Computed values

monoclinic NiPt (P2/m, monoclinic)
functional: PET-OMat-S (machine-learned potential)
E<sub>f</sub>: -0.07 eV atom⁻¹
expt.: NiPt (P4/mmm): formation enthalpy -19 kJ/mol (298 K, calorimetry)

YNiP2 (I-4m2), (100) surface, 7.5 Å film
functional: LDA
work function: 4.08 eV

Sc5Ga2Si (Fmmm), Nb substituting for Sc (11-fold site), 1 in 20
functional: rev-vdW-DF2
remark: doubtful: it includes the strain energy of another functional's geometry
substitution energy: 0.79 eV

monoclinic HfPt<sub>4</sub>S<sub>2</sub>Se<sub>8</sub> (Cm, monoclinic), nanosheet, 2 layers thick
functional: r2SCAN+D3(BJ)
remark: doubtful
electron affinity: 4.81 eV